Calculated properties

Compound, Symmetry, System, Theory, Remark, Result, measured
Ta2NbN3, R32, -1.6% biaxial strain in the (10-10) plane, PBEsol, -, cell volume per atom 10.4 Å³/atom, -
intermetallic CuCo, P-6m2, -, PBE, -, net magnetic moment μ 0.78 Bohr magnetons per atom, -
intermetallic Re2AgGa, P4/mmm, at p = 4 GPa, BLYP, -, mean density of states in a window of roughly ±0.2 eV centred on E_F 0.865 states/eV per atom; average electron speed at the Fermi level 4.427 10⁵ m/s, -
Ba3HfTi2O9, Pmm2, -2.4% biaxial strain in the (100) plane, PBE, doubtful, hole eff. mass (directional harmonic avg.) 1.274 m₀, -
intermetallic Lu2CoAl8, P4/mmm, at p = 6 GPa, PET-OMat-S (machine-learned potential), -, cell volume per atom 16.4 Å³/atom, -
La2RuAlO6, R-3, -, PET-OMat-S (machine-learned potential), -, lowest zone-center optical phonon frequency (negative if imaginary) 94.36 cm-1, -
CrSe2, P-3m1, "+1.5% biaxial strain in the (0001) plane, other dimensions held", rev-vdW-DF2, -, net magnetic moment μ 0.74 Bohr magnetons per atom, -
AgSnF6 (silver tin fluoride), P-1, biaxially strained by -1.5% in the (001) plane, SevenNet-l3i5 (machine-learned potential), doubtful: it relaxed to a cell whose proportions differ from the given one's by over 8%, energy difference ΔE with respect to the unstrained lattice 0.365 meV atom⁻¹; half-trace of the in-plane stress tensor (compression negative) -0.257 GPa, -
gallium(II) sulfide (GaS), -, 2D slab, HSEsol, -, electron affinity 3.59 eV, -
BaFe2HfO6 (barium iron hafnium oxide), R3, -, SCAN, doubtful, conduction-band effective mass 6.42 m₀, -
kesterite CZTS, -, -, HSEsol, -, computed band gap E_g 1.24 eV, -
Mg2HfSnO6, Fm-3m, at 4.5 GPa, r2SCAN, -, computed direct band gap 1.755 eV, -
InGa2N2Sb, P3m1, -, r2SCAN+rVV10, -, cell volume per atom 17.0 Å³/atom, -
CsAuTe (cesium gold telluride), Pmma, biaxially strained by -2.4% in the (001) plane, PET-OMat-S+D3(BJ) (machine-learned potential), -, energy difference ΔE with respect to the unstrained lattice 2.180 meV atom⁻¹; half-trace of the in-plane stress tensor (compression negative) -0.380 GPa, -
zinc-blende gallium phosphide, -, -, PBE+D3, -, cell volume per atom 20.9 Å³/atom, volume = 20.24 Å³/atom (diffraction)
Mg2ZnO3 (magnesium zinc oxide), P-3m1, uniaxial strain ∥ [0001]: +3%, mBJ, -, hole eff. mass (directional harmonic avg.) 1.351 m₀, -